[DFT-HSE06] Cu2MoO4 (Fd-3m): theoretical min. direct gap = 2.543 eV
[DFT-r2SCAN] ScCu2Zn (Fm-3m): single-crystal elastic constant C44 = 47.44 GPa, Voigt-Reuss-Hill Poisson ratio ν_VRH = 0.361, polycrystalline longitudinal elastic wave velocity vl = 4.794 km/s, isotropic aggregate VS = 2.238 km/s, θD from the mean sound velocity = 307.8 K
[DFT-HSE06] ordered SrRhGe0.5Si0.5 (P4mm) (remark: doubtful: it includes the strain energy of another functional's geometry): E_f = -0.87 eV atom⁻¹
[DFT-HSE06] AlHf2NbO8 (I-4m2), -1.6% biaxial strain in the (001) plane: length of lattice vector a = 6.594 angstrom, lattice constant c = 6.451 angstrom, density ρ = 7.161 g/cc, average nearest-neighbour interatomic distance = 1.827 angstrom, minimum first-shell coordination distance d_min of O = 1.757 angstrom, distance from O to its farthest first-shell neighbor = 1.806 angstrom
[DFT-r2SCAN] Sc3GaO (Pmmm): density of electronic states g(E) within roughly 0.2 eV on either side of the Fermi level = 0.502 states/eV per atom, relative energy vs. the Pm-3m polymorph = 93.95 meV per atom
[SevenNet-0 (machine-learned potential)] Ni3Al (I4/mmm): bulk modulus B = 180 GPa [measured: Ni3Al (Pm-3m): bulk modulus = 171 GPa]
[r2SCAN+D3(BJ)] Rb2In2PbSn (P4mm) (remark: doubtful): R at 589 nm = 36.88 %, k (589 nm) = 1.656
[DFT-PBEsol] LiCl (Pm-3m): density ρ = 2.095 g/cc, average nearest-neighbour interatomic distance = 2.795 angstrom, length of lattice vector a = 3.227 angstrom, minimum nearest-neighbour distance for Li = 2.795 angstrom [measured: LiCl (rock salt, Fm-3m): density = 2.068 g/cm³ (295 K, X-ray density)]